First-principles data

Calculations on Mo₄Ag (No. 87) with PET-OMat-S (machine-learned potential) yield an E_form of 0.34 eV/atom. With r2SCAN meta-GGA, we obtain for Y₃IrCuNiAl₃ (No. 190) a mass per unit volume of 6.447 g/cc, a mean nearest-neighbour (NN) spacing of 2.730 Å, a lattice parameter along the a axis of 7.017 Å and a lattice constant c of 7.998 Å. With HSE06 hybrid DFT, we obtain for C₄H₁₂Cl₂CoN₂₀ (No. 104) (under 16 GPa) a total magnetic moment per atom of 0.03 Bohr magnetons per atom. With DFT-LDA, we obtain for BaCrF6 (Fm-3m) (spins 120° spiral) (remark: doubtful: it includes the strain energy of another functional's geometry) a magnetic energy difference ΔE vs. the FM-start calculation of 3.894 meV per Cr atom. With HSE06 hybrid DFT, we obtain for Y3Ga2SiGe (Cm) a volume of 21.9 A^3/atom. With r2SCAN meta-GGA, we obtain for In₆AlP₃As₄ (No. 160) (under 1 GPa) a relative volume change of -1.313 %. Calculations on ordered Zr₁.₅Ti₀.₅TaGe₂ (No. 38) with DFT (PBEsol) yield an E_form of -0.75 eV/atom. With DFT (PBEsol), we obtain for Au₃Sn (No. 225) an E_form of -0.04 eV/atom. Calculations on Mo2C (P-31m) with DFT (PBEsol) yield an E_form of -0.19 eV/atom. In the lab, Mo2C (phase not stated) shows a formation enthalpy of -0.159 eV/atom (298 K, combustion calorimetry). With SevenNet-l3i5 (machine-learned potential), we obtain for CrV3 (P4/nmm) a lowest zone-centre optic mode frequency (negative when imaginary) of 83.12 cm⁻¹. With r2SCAN+D3(BJ), we obtain for Hg₃GeO₄ (No. 1) (biaxial ε∥ = -0.75%, (100) plane) a lattice parameter along the a axis of 5.234 Å, a cell length b of 5.480 Å, a lattice constant c of 5.674 Å, a mass per unit volume of 8.929 g/cc, a mean nearest-neighbour (NN) spacing of 1.894 Å and a d_min(Ge–first shell) of 1.738 Å. Calculations on TaRu₄Al₃ (No. 123) with r2SCAN meta-GGA yield an average DOS within approximately ±0.2 eV of the Fermi level of 0.490 states/eV per atom, an arithmetic mean of the Voigt and Reuss shear moduli of 126.1 GPa, a VRH Young's modulus of 321.6 GPa, an elastic stiffness c11 of 413.4 GPa, an elastic stiffness c12 of 145.7 GPa and an elastic stiffness c13 of 152.8 GPa. With PET-OMat-S (machine-learned potential), we obtain for LaFeGa₃ (No. 107) (remark: doubtful: it relaxed to a cell whose proportions differ from the given one's by over 8%) a lowest zone-centre optic mode frequency (negative when imaginary) of 51.94 cm⁻¹. Calculations on LaCrO₃ (No. 167) (biaxial ε∥ = +1.5%, (10-10) plane) with DFT (PBEsol) yield a volume of 11.4 A^3/atom. Measurements on unstrained LaCrO3 (R-3c) find a volume of 11.79 Å³/atom (diffraction). With HSE06 hybrid DFT, we obtain for NaZn4As3 (R-3m) (+1.6% uniaxial strain along [11-20], other dimensions held) a calculated band gap of 0.69 eV. With r2SCAN meta-GGA, we obtain for anti-ThCr2Si2-type Gd₂BiO₂ (biaxial ε∥ = -1%, (001) plane) a total magnetic moment per atom of 2.80 Bohr magnetons per atom. Calculations on ordered SnS₀.₇₅Te₀.₂₅ (No. 65) (under 4 GPa) with r2SCAN meta-GGA yield a volume of 24.7 A^3/atom. Calculations on Hf₂Ti₂PdCu (No. 65) with r2SCAN meta-GGA yield a calculated band gap of 0.00 eV. Calculations on Sr₄Zr₃O₁₀ (No. 139) (+1% axial strain in the [100] direction) with r2SCAN meta-GGA yield a reciprocal of the direction-averaged inverse hole effective mass of 1.409 mₑ, a ΔE vs. the undeformed cell of 1.152 meV/atom and a uniaxial stress (tension positive) of 2.635 GPa. With HSE06 hybrid DFT, we obtain for Pb2SrCaSe4 (P2/m) a mass per unit volume of 6.106 g/cc, a mean nearest-neighbour (NN) spacing of 3.051 Å, a lattice parameter along the a axis of 7.524 Å, a cell length b of 4.345 Å, a lattice constant c of 7.565 Å and a lattice parameter β (conventional cell) of 109.3 degrees. Calculations on C₄₂H₂₄N₁₆S₂ (No. 2) with r2SCAN+rVV10 yield a volume of 11.0 A^3/atom. With mBJ, we obtain for ordered Mg₀.₂₅Cd₀.₇₅S₀.₂₅Te₀.₇₅ (No. 160) a reciprocal of the direction-averaged inverse hole effective mass of 0.386 mₑ. Calculations on CH₇N₇O₄ (No. 7) (biaxial ε∥ = +2.4%, (001) plane) with r2SCAN+D4 (remark: doubtful) yield a reciprocal of the direction-averaged inverse hole effective mass of 4.912 mₑ. With rVV10, we obtain for Rh₅Co (No. 164) a total magnetic moment per atom of 0.34 Bohr magnetons per atom. Calculations on WRh₃ (No. 194) with r2SCAN+rVV10 yield a calculated band gap of 0.00 eV. With r2SCAN meta-GGA, we obtain for MnCu14Sn (P4/mmm) an average DOS within approximately ±0.4 eV of the Fermi level of 0.305 states/eV per atom, a spin polarization ratio near the Fermi energy of -6.50 % and a highest spin magnetic moment among all atomic sites of 4.126 μB. With HSE06 hybrid DFT, we obtain for MgCu₂SnSe₄ (No. 82) a calculated band gap of 0.99 eV. Calculations on Sc₂H₂FBr₃ (No. 156) with DFT-LDA yield a volume of 15.5 A^3/atom. With DFT (PBEsol), we obtain for Rh4CoSi2 (R-3m) (spins up-up-down) (remark: doubtful) a relative energy vs. the run started with all spins parallel of -10.71 meV per Co atom. Calculations on β-cristobalite SiO2 (I-42d) with DFT (PBEsol) yield a volume of 15.2 A^3/atom. Experiment gives SiO2 (P3221) a volume of 12.55 Å³/atom (diffraction). Calculations on MnCoSe₂ (No. 115) with rVV10 (remark: doubtful) yield an average DOS within approximately ±0.2 eV of the Fermi level of 0.981 states/eV per atom, an average Fermi velocity of 1.780 10⁵ m/s, a spin polarization ratio near the Fermi energy of -1.66 %, an arithmetic mean of the Voigt and Reuss shear moduli of 19.40 GPa, a VRH Young's modulus of 48.68 GPa and an elastic stiffness c11 of 85.73 GPa. With r2SCAN+SOC, we obtain for ZrPdGe (No. 186) an average DOS within approximately ±0.2 eV of the Fermi level of 0.266 states/eV per atom and a ΔE relative to Pnma of 81.15 meV/atom.